When Mg3Sb2 (P-3m1) is measured, the density is 3.99 g/cm³. We ran r²SCAN on Mg3Sb2 (space group P-3m1) and found that its density ρ is 4.01 g/cm3 and its E_coh is 2.54 eV/atom.

We ran r²SCAN on ScNbO4 (space group Pc, no. 7) and found that its net magnetization is 0.00 Bohr magnetons per atom.

In experiments on AgAlS2 (I-42d), the band gap is 3.19 eV (single crystal, 300 K, thermoreflectance). In experiments on AgAlS2 (chalcopyrite, I-42d), the density is 3.94 g/cm³. When AgAlS2 (space group Cmmm, no. 65) is calculated with HSE06, the calculated smallest valence-to-conduction band separation at the same k-point is 2.72 eV, the density ρ is 3.60 g/cm3 and the energy relative to competing phases is 40 meV atom⁻¹.

When SrSnN2 (space group R-3m, no. 166) is calculated with r²SCAN, the heat of formation is -0.40 eV/atom.